{"compound": "NiZn", "system": "(110) film, about 12 Å thick", "method": "DFT (LDA)", "E_vac − EF [eV]": 4.2}
{"compound": "beta-Bi2Pd(100) slab", "system": "film 8.4 angstroms in thickness", "method": "DFT-PBEsol", "E_vac − EF [eV]": 4.3}
{"compound": "C", "system": "two-dimensional structure", "method": "DFT-HSE06", "remark": "doubtful", "E_vac − EF [eV]": 4.3}
{"compound": "NiPtRu2(110) slab", "space_group": "No. 47", "system": "film 6.5 angstroms in thickness", "method": "DFT-r2SCAN", "E_vac − EF [eV]": 5.2}
{"compound": "NbP2Ta(010) slab", "space_group": "No. 7", "system": "film 14.1 angstroms in thickness", "method": "DFT-PBEsol", "E_vac − EF [eV]": 4.1}
{"compound": "NiPdSi2(110) slab", "space_group": "No. 25", "system": "film 9.1 angstroms in thickness", "method": "DFT (LDA)", "E_vac − EF [eV]": 5.0}
{"compound": "AuIrNi2(110) slab", "space_group": "No. 47", "system": "film 6.5 angstroms in thickness", "method": "DFT-PBE", "E_vac − EF [eV]": 5.2}
{"compound": "B2CNi2Y(100) slab", "space_group": "No. 139", "system": "film 3.5 angstroms in thickness", "method": "DFT-PBE", "E_vac − EF [eV]": 4.3}
{"compound": "NbO4Ti(100) slab", "space_group": "No. 119", "system": "film 5.9 angstroms in thickness", "method": "revPBE", "E_vac − EF [eV]": 3.5}
{"compound": "GeNiPtSi(010) slab", "space_group": "No. 26", "system": "film 6.0 angstroms in thickness", "method": "DFT-PBEsol", "E_vac − EF [eV]": 4.9}
{"compound": "CoCuNi(100) slab", "space_group": "No. 107", "system": "film 6.2 angstroms in thickness", "method": "DFT-PBE", "E_vac − EF [eV]": 4.4}
{"compound": "HfSe(11-20) slab", "space_group": "No. 187", "system": "film 3.5 angstroms in thickness", "method": "DFT-r2SCAN", "E_vac − EF [eV]": 4.1}
{"compound": "AgCuIn4", "system": "(100) film, about 10 Å thick, with Sn for the outermost In", "method": "DFT-PBEsol", "E_vac − EF [eV]": 4.3}
{"compound": "CGe3(100) slab", "space_group": "No. 115", "system": "film 9.1 angstroms in thickness", "method": "DFT-PBEsol", "E_vac − EF [eV]": 4.6}
{"compound": "NbCo2Al", "space_group": "P4/mmm", "system": "(110) surface, 5.9 Å film", "method": "DFT (LDA)", "E_vac − EF [eV]": 4.3}
{"compound": "Ta2Nb2SeS3Te4", "system": "sheet", "method": "PBE+rVV10L", "E_vac − EF [eV]": 5.1}
{"compound": "C3Si2", "system": "film, in (001) orientation,, thickness ~8 Å, Sn replacing the outermost Si atoms", "method": "DFT-PBEsol", "E_vac − EF [eV]": 3.9}
{"compound": "AsPTe3", "system": "neutral P vacancy in a sheet, 30-atom cell", "method": "DFT (LDA)", "E_vac − EF [eV]": 4.9}
{"compound": "TaWO4", "space_group": "Cmmm", "system": "(100) surface, 10.5 Å film", "method": "DFT-PBE", "E_vac − EF [eV]": 4.0}
{"compound": "Hf2S4SeTe3Zr2", "system": "two-dimensional structure", "method": "AM05", "E_vac − EF [eV]": 5.1}
{"compound": "TaGeSi", "space_group": "P3212", "system": "(0001) surface, 8.9 Å film", "method": "DFT-PBEsol", "E_vac − EF [eV]": 4.3}
{"compound": "Mo2W5(100) slab", "space_group": "No. 69", "system": "film 4.7 angstroms in thickness", "method": "DFT-PBEsol", "E_vac − EF [eV]": 4.3}
{"compound": "NiAs-type MoN(10-10) slab", "space_group": "No. 194", "system": "film 5.0 angstroms in thickness", "method": "DFT-PBEsol", "E_vac − EF [eV]": 5.1, "experiment": "MoN (phase not stated): work function = 5.33 eV (capacitor top electrode material)"}
{"compound": "WMoSi4", "space_group": "P4/mmm", "system": "(110) surface, 4.6 Å film", "method": "DFT-PBE", "E_vac − EF [eV]": 4.4}
{"compound": "CaSi", "system": "film, in (001) orientation,, ≈10-Å-thick layer", "method": "DFT-r2SCAN", "E_vac − EF [eV]": 3.5}
{"compound": "hcp Co(0001) slab", "space_group": "No. 194", "system": "film 11.9 angstroms in thickness", "method": "DFT-PBE", "E_vac − EF [eV]": 5.0, "experiment": "work function = 5.1 eV (hcp, (0001) face, 300 K, photoemission)"}
{"compound": "Nb2Ta3(001) slab", "space_group": "No. 12", "system": "film 15.4 angstroms in thickness", "method": "DFT (LDA)", "E_vac − EF [eV]": 4.0}
{"compound": "LaPt2Si2(100) slab", "space_group": "No. 129", "system": "film 8.6 angstroms in thickness", "method": "DFT-PBE", "E_vac − EF [eV]": 4.0}
{"compound": "MnSe(001) slab", "space_group": "No. 225", "system": "film 12.8 angstroms in thickness", "method": "DFT-PBE", "E_vac − EF [eV]": 3.9}
{"compound": "GaSb(100) slab", "space_group": "No. 119", "system": "film 8.2 angstroms in thickness", "method": "DFT-PBEsol", "E_vac − EF [eV]": 4.6, "experiment": "GaSb (F-43m): work function = 4 eV (single crystal, (100) face, p-type)"}
{"compound": "1T-NiTe2(11-20) slab", "space_group": "No. 164", "system": "film 7.7 angstroms in thickness", "method": "DFT-r2SCAN", "E_vac − EF [eV]": 4.8, "experiment": "NiTe2 (P-3m1): work function = 4.5 eV (single crystal, (0001) face, 300 K, low-energy cutoff in two-photon photoemission)"}
{"compound": "GeBiSbSe4", "space_group": "R3m", "system": "sheet, 1 layer", "method": "DFT (LDA)", "remark": "doubtful", "E_vac − EF [eV]": 5.8}